When zinc-blende InP (space group F-43m) (on the r2SCAN+rVV10 structure) is calculated with HSE06 with spin-orbit coupling, the calculated band gap is 1.38 eV. When it is measured, the band gap is 1.42 eV (zincblende, direct).
When ScAlO3 perovskite (space group Pnma) is calculated with r²SCAN, the isotropic shear modulus is 133 GPa, the isotropic Young's modulus is 335 GPa, the isotropic Poisson's ratio is 0.257, the elastic constant C11 is 463 GPa, the elastic constant C33 is 415 GPa and the elastic constant C44 is 129 GPa. Experimentally, ScAlO3 (Pnma) has a shear modulus of 140 GPa (perovskite, isotropic aggregate value).
When monoclinic NiP2 is calculated with rVV10, the formation energy is -0.34 eV/atom. Measurements on it find a formation enthalpy of -40 kcal/mol (298 K).
When half-Heusler MnNiSb is calculated with BEEF-vdW, the spin moment of Mn is 3.74 μB and the spin moment of Ni is 0.23 μB. Experiment gives MnNiSb (F-43m) an ordered moment of 3.85 μB (for Mn, XMCD sum rules) and an ordered moment of 0.19 μB (for Ni, at 15 K, by polarised neutron scattering).
We ran revPBE on RbPb2Br5 (space group I4/mcm, tetragonal) and found that its volume is 39.2 Å³/atom. When it is measured, the volume is 32.05 Å³/atom (diffraction).
We ran r2SCAN+D3 on double perovskite Sr2YNbO6 (remark: of the electrons alone, at long wavelengths) and found that its refractive index is 2.06 and its birefringence is 0.0106.
We ran PBE+U on cubic perovskite RbCoF3 (remark: in its own antiferromagnetic order) and found that its net magnetic moment is 0.00 μB/atom.
We ran SCAN on GaBr3 (space group P21/c, monoclinic) and found that its formation energy is -0.88 eV/atom. Measurements on GaBr3 (phase not stated) find a formation enthalpy of -92.4 kcal/mol (298 K).